{"compound": "GeIn2Te4", "system": "2D form", "method": "DFT (PBEsol)", "average DOS within approximately ±0.2 eV of the Fermi level [states/eV per atom]": 0.212, "mean in-plane stiffness (2D Young's modulus) [N/m]": 84.00}
{"compound": "rhombohedral hafnium niobium nitride Hf2Nb3N5", "space_group": "R-3m", "system": "at the lattice parameters of Hf2Zr3N5", "method": "PW91", "remark": "doubtful", "average DOS within approximately ±0.2 eV of the Fermi level [states/eV per atom]": 0.427}
{"compound": "rhombohedral manganese iridium mercury germanide Mn2Ir4HgGe", "space_group": "R-3m", "system": "(0001)-plane biaxial strain: -3%", "method": "DFT (LDA)", "average DOS within approximately ±0.2 eV of the Fermi level [states/eV per atom]": 0.673, "spin polarization around the Fermi energy [%]": 59.66, "max. atomic spin moment m_s [μ_B]": 3.224}
{"compound": "MoReTe4", "system": "sheet", "method": "DFT (r2SCAN)", "average DOS within approximately ±0.2 eV of the Fermi level [states/eV per atom]": 0.333}
{"compound": "tetragonal rubidium gallium copper nitride RbGaCuN2", "space_group": "P-4m2", "system": "at the lattice parameters of RbScCuN2", "method": "DFT (PBE)", "average DOS within approximately ±0.2 eV of the Fermi level [states/eV per atom]": 0.542}
{"compound": "rhombohedral zirconium tungsten titanium carbide ZrWTi2C4", "space_group": "R-3m", "method": "revPBE", "average DOS within approximately ±0.2 eV of the Fermi level [states/eV per atom]": 0.272}
{"compound": "cubic scandium cadmium boride Sc3CdB", "space_group": "Pm-3m", "system": "P = 6 GPa", "method": "DFT (PBEsol)", "average DOS within approximately ±0.2 eV of the Fermi level [states/eV per atom]": 1.576}
{"compound": "cubic nickel (Ni)", "space_group": "Fd-3m", "system": "P = 4.5 GPa", "method": "DFT (PBEsol)", "average DOS within approximately ±0.2 eV of the Fermi level [states/eV per atom]": 2.049, "spin polarization around the Fermi energy [%]": -61.28, "max. atomic spin moment m_s [μ_B]": 0.516, "relative enthalpy ΔH (vs. HCP) [meV atom⁻¹]": 235.0, "measured": "Ni (Fm-3m) at ambient pressure: ordered moment 0.62 μB (for Ni, neutron scattering)"}
{"compound": "hexagonal tungsten carbide (WC)", "space_group": "P63mc", "method": "DFT (r2SCAN)", "average DOS within approximately ±0.2 eV of the Fermi level [states/eV per atom]": 0.225, "mean magnitude of the group velocity on the Fermi surface [10⁵ m/s]": 3.711}
{"compound": "hcp lutetium", "method": "PBEsol+U", "average DOS within approximately ±0.2 eV of the Fermi level [states/eV per atom]": 1.635, "mean magnitude of the group velocity on the Fermi surface [10⁵ m/s]": 3.095}
{"compound": "monoclinic tungsten rhenium sulfide WReS4", "space_group": "Cm", "system": "(100)-plane biaxial strain: -1.5%", "method": "r2SCAN+D3(BJ)", "average DOS within approximately ±0.2 eV of the Fermi level [states/eV per atom]": 0.411, "energy difference ΔE with respect to the unstrained lattice [meV atom⁻¹]": 4.998, "average in-plane normal stress (+ tensile, − compressive) [GPa]": -3.167}
{"compound": "rhombohedral Ag2Cu2Al intermetallic", "space_group": "R3m", "system": "(0001)-plane biaxial strain: +0.8%", "method": "DFT (PBE)", "average DOS within approximately ±0.2 eV of the Fermi level [states/eV per atom]": 0.295}
{"compound": "monoclinic calcium zirconium cobalt silicide CaZrCo4Si4", "space_group": "C2/m", "system": "[010] axis strained uniaxially by -0.75%", "method": "DFT (LDA)", "remark": "doubtful: the average over energy may be far from the value at the Fermi level itself, and can even change the other way", "average DOS within approximately ±0.2 eV of the Fermi level [states/eV per atom]": 0.553}
{"compound": "RhCo", "space_group": "P-6m2", "system": "+1.2% biaxial strain in the (10-10) plane", "method": "rSCAN", "average DOS within approximately ±0.2 eV of the Fermi level [states/eV per atom]": 0.811, "mean magnitude of the group velocity on the Fermi surface [10⁵ m/s]": 4.503, "spin polarization around the Fermi energy [%]": -50.67, "max. atomic spin moment m_s [μ_B]": 2.095}
{"compound": "C15 ZrMn2", "space_group": "Fd-3m", "method": "DFT (PBEsol)", "average DOS within approximately ±0.2 eV of the Fermi level [states/eV per atom]": 1.107, "spin polarization around the Fermi energy [%]": 40.00, "max. atomic spin moment m_s [μ_B]": 0.829}
{"compound": "hexagonal Sc2CO", "space_group": "P-6m2", "method": "DFT (PBEsol)", "average DOS within approximately ±0.2 eV of the Fermi level [states/eV per atom]": 0.080}
{"compound": "monoclinic HfTa2W2Cr intermetallic", "space_group": "C2/m", "method": "DFT (r2SCAN)", "average DOS within approximately ±0.2 eV of the Fermi level [states/eV per atom]": 0.412}
{"compound": "Ag", "space_group": "Im-3m", "method": "TPSS", "average DOS within approximately ±0.2 eV of the Fermi level [states/eV per atom]": 0.287, "mean magnitude of the group velocity on the Fermi surface [10⁵ m/s]": 13.73}
{"compound": "anti-NiAs-type niobium nitride", "method": "PW91", "average DOS within approximately ±0.2 eV of the Fermi level [states/eV per atom]": 0.204, "mean magnitude of the group velocity on the Fermi surface [10⁵ m/s]": 4.519}
{"compound": "V2GeO2", "system": "sheet", "method": "RPBE", "average DOS within approximately ±0.2 eV of the Fermi level [states/eV per atom]": 0.535, "spin polarization around the Fermi energy [%]": 59.03, "max. atomic spin moment m_s [μ_B]": 1.598}
{"compound": "LaFeO3", "space_group": "Pm-3m", "system": "on the lattice of SrFeO3", "method": "MS2", "average DOS within approximately ±0.2 eV of the Fermi level [states/eV per atom]": 0.726, "spin polarization around the Fermi energy [%]": -100, "max. atomic spin moment m_s [μ_B]": 0.848, "measured": "unstrained LaFeO3 (Pnma): ordered moment 4 μB (for Fe, 290 K, neutron powder diffraction)"}
{"compound": "WReSe4", "space_group": "Cm", "system": "+1.6% biaxial strain in the (100) plane", "method": "PBE+D3(BJ)", "average DOS within approximately ±0.2 eV of the Fermi level [states/eV per atom]": 0.423, "energy difference ΔE with respect to the unstrained lattice [meV atom⁻¹]": 5.306, "average in-plane normal stress (+ tensile, − compressive) [GPa]": 2.544}
{"compound": "rhombohedral Lu4IrCuZn2 intermetallic", "space_group": "R-3m", "method": "DFT (r2SCAN)", "remark": "doubtful", "average DOS within approximately ±0.2 eV of the Fermi level [states/eV per atom]": 0.382}
{"compound": "orthorhombic GePbCSn", "space_group": "Pmm2", "method": "DFT (PBE)", "average DOS within approximately ±0.2 eV of the Fermi level [states/eV per atom]": 0.373, "mean magnitude of the group velocity on the Fermi surface [10⁵ m/s]": 6.022}
{"compound": "orthorhombic CGeSi4", "space_group": "Imm2", "method": "DFT (PBEsol)", "remark": "doubtful", "average DOS within approximately ±0.2 eV of the Fermi level [states/eV per atom]": 0.079}
{"compound": "orthorhombic chromium monoboride", "system": "[010] axis strained uniaxially by -2%", "method": "WC", "average DOS within approximately ±0.2 eV of the Fermi level [states/eV per atom]": 0.670, "mean magnitude of the group velocity on the Fermi surface [10⁵ m/s]": 3.395}
{"compound": "PtCoO2 delafossite", "system": "-4.5% strain along [11-20], no Poisson relaxation", "method": "DFT (PBEsol)", "average DOS within approximately ±0.2 eV of the Fermi level [states/eV per atom]": 0.206, "uniaxial stress σ (positive in tension) [GPa]": -20.39}
{"compound": "tetragonal Fe2CoPd intermetallic", "space_group": "P4/mmm", "system": "(001)-plane biaxial strain: -3.6%", "method": "SCAN", "average DOS within approximately ±0.2 eV of the Fermi level [states/eV per atom]": 0.550, "mean magnitude of the group velocity on the Fermi surface [10⁵ m/s]": 4.319, "spin polarization around the Fermi energy [%]": -49.76, "max. atomic spin moment m_s [μ_B]": 3.057}
{"compound": "trigonal Hf2Nb intermetallic", "space_group": "P-3m1", "method": "DFT (PBEsol)", "average DOS within approximately ±0.2 eV of the Fermi level [states/eV per atom]": 0.997}
{"compound": "tetragonal NiIn4 intermetallic", "space_group": "I4/mmm", "method": "r2SCAN+rVV10", "average DOS within approximately ±0.2 eV of the Fermi level [states/eV per atom]": 0.429}
{"compound": "IrPtSi2", "space_group": "P21/m", "method": "DFT (PBEsol)", "average DOS within approximately ±0.2 eV of the Fermi level [states/eV per atom]": 0.132}
{"compound": "orthorhombic gallium (Ga)", "space_group": "Cmce", "system": "[010] axis strained uniaxially by +1%", "method": "DFT (LDA)", "average DOS within approximately ±0.2 eV of the Fermi level [states/eV per atom]": 0.206, "mean magnitude of the group velocity on the Fermi surface [10⁵ m/s]": 8.199, "energy difference ΔE with respect to the unstrained lattice [meV atom⁻¹]": 0.625, "uniaxial stress σ (positive in tension) [GPa]": 1.217}